DFT results

## MgNd2Cu2 [P4/mbm], -1.6% (001) biaxial strain
PBEsol results
cell length a: 7.441 Å
c: 3.971 Å
ρ_calc: 6.645 g/cc
mean distance to the closest neighbouring atom: 2.788 Å
shortest Nd nearest-neighbour distance: 2.941 Å
maximum first-shell bond length around neodymium: 2.978 Å
measured: unstrained MgNd2Cu2 (P4/mbm): a = 7.783, c = 3.84 Å (diffraction)

## W2VS4Se2, sheet
PBEsol results
ΔHf: -0.81 eV/atom

## hexagonal Na3Sb [P63/mmc], at 8 GPa
GW (G₀W₀@PBE) results
theoretical band gap: 1.87 eV
measured: Na3Sb (α, P63/mmc) at ambient pressure: band gap 1.1 eV

## Cs5Cl3Br2 [Cmmm]
MACE-MPA-0 (machine-learned potential) results
G_Hill: 6.50 GPa
E_Hill: 16.94 GPa

## MgAl2HfO6 [R32]
r2SCAN+rVV10 results
ΔHf: -3.30 eV/atom

## AgCu2Sn [P-6m2], -1.6% (0001) biaxial strain
r2SCAN results
cell length a: 4.051 Å
c: 4.912 Å
ρ_calc: 8.410 g/cc
mean distance to the closest neighbouring atom: 2.546 Å
shortest Cu nearest-neighbour distance: 2.450 Å
maximum first-shell bond length around copper: 2.643 Å

## Mn2AlAs3 [P-6m2]
PBEsol results
average volume per atom: 16.5 Å³/atom

## 1T-tin(IV) selenide, [1-100] axis strained uniaxially by +1.5%
revPBE+D3(BJ) results
strain energy: 1.572 meV per atom
σ (uniaxial, tension positive): 1.353 GPa

## TiWAl [P-6m2], pressure: 2.5 GPa
PBEsol results
electronic density of states at the Fermi level N(EF): 0.448 states/eV per atom
average electron speed at the Fermi level: 5.090 10⁵ m/s

## Pb3Se2Te [C2/m], +2% (001) biaxial strain
PBE results
strain energy: 5.658 meV per atom
average in-plane stress (tensile positive): 1.402 GPa

## BAlAsBi [P3m1], at the lattice parameters of BAlAsSb
r2SCAN results
average DOS within approximately ±0.2 eV of the Fermi level: 0.337 states/eV per atom
average electron speed at the Fermi level: 5.477 10⁵ m/s

## Li2IrGa [F-43m]
rev-vdW-DF2 results
ΔHf: -0.38 eV/atom

## NbSi5C6 [P3m1], +1.6% (0001) biaxial strain
PBEsol results
εzz (z normal to the (0001) plane): -0.534 %

## B1 lithium chloride, +1.6% (110) biaxial strain
PBEsol results
static dielectric constant κ: 12.7
measured: unstrained LiCl (Fm-3m): static permittivity 10.92 (low temperature)

## WNb3Se7Te [P3m1], +1.5% biaxial strain in the (0001) plane
GFN1-xTB (tight binding) results
average DOS within approximately ±0.4 eV of the Fermi level: 0.839 states/eV per atom
strain energy: 2.715 meV per atom
average in-plane stress (tensile positive): 1.434 GPa

## Ag2InGaSe4 [I-4]
PET-MAD-S 1.6+D3(BJ) (machine-learned potential) results
average volume per atom: 25.9 Å³/atom

## NiAs-type barium monoxide [P63/mmc]
r2SCAN results
minimum optical phonon frequency ω_min at the Γ point (imaginary modes negative): 79.13 cm^-1
average ε∞: 4.178
orientationally averaged refractive index in the long-wavelength limit: 2.044
double refraction (ne − no): 0.046
measured: BaO (Fm-3m): electronic permittivity 3.83, refractive index 1.98 (at 589.3 nm, 293 K)

## LaPbAlNbO6 [F-43m], -3% biaxial strain in the (001) plane
PET-MAD-S 1.6 (machine-learned potential) results
strain energy: 24.21 meV per atom
average in-plane stress (tensile positive): -11.47 GPa

## MoSeTe [P3m1], 14% unlike-species pairs, P3m1 ordering
PBE0 results
remark: doubtful: it includes the strain energy of another functional's geometry
ΔE relative to the P-6m2 configuration: -3.476 meV per atom

## Sr2OS [R-3m]
PBE results
ρ_calc: 4.144 g/cc
mean distance to the closest neighbouring atom: 2.764 Å
cell length a: 3.965 Å
c: 19.72 Å
mean distance d_avg of the 6 nearest atoms from the S site: 2.941 Å

## LaScTe3 [P3m1]
PBE+D3(BJ) results
remark: doubtful
mh* (harmonic average over directions): 0.842 mₑ

## MgCdCu2O4 [P3m1]
PET-OMat-S (machine-learned potential) results
G_Hill: 25.42 GPa
E_Hill: 70.85 GPa
single-crystal elastic constant C11: 141.0 GPa
single-crystal elastic constant C12: 92.10 GPa
single-crystal elastic constant C13: 88.36 GPa
single-crystal elastic constant C33: 189.7 GPa

## HfZr2Ti2N5 [I4/mmm], +1.2% (110) biaxial strain
revPBE results
average DOS within approximately ±0.2 eV of the Fermi level: 0.415 states/eV per atom

## CaSrHf2O6 [P4/mmm], pressure: 3 GPa
LDA results
average volume per atom: 13.0 Å³/atom

## NaCl-type lithium hydride, [110] axis strained uniaxially by +3%
r2SCAN results
theoretical band gap: 3.45 eV

## Mg5Se2Te3 [R3m]
PET-OMAD-S (machine-learned potential) results
B0: 38 GPa

## cubic rubidium lead triiodide
PET-OMAD-S (machine-learned potential) results
aggregate compressional wave velocity VP: 2.341 km/s
polycrystalline transverse sound velocity: 1.187 km/s
θD^el: 108.6 K

## CoVS2Br2, nanosheet
HSEsol results
largest atomic spin magnetic moment: 1.920 μB

## PbSnAs2, nanosheet
PBEsol results
remark: doubtful
ionization potential: 4.34 eV

## antiperovskite Ca3PbO [Pm-3m]
AM05 results
theoretical band gap: 0.00 eV

## β-gallium(III) oxide [C2/m]
PBEsol results
minimum optical phonon frequency ω_min at the Γ point (imaginary modes negative): 105.7 cm^-1
average ε∞: 4.122
orientationally averaged refractive index in the long-wavelength limit: 2.030
measured: electronic permittivity 3.57 (β), refractive index 1.93

## Sc3AlN4 [P-6m2]
GW (G₀W₀@PBEsol) results
theoretical minimum direct band gap: 2.920 eV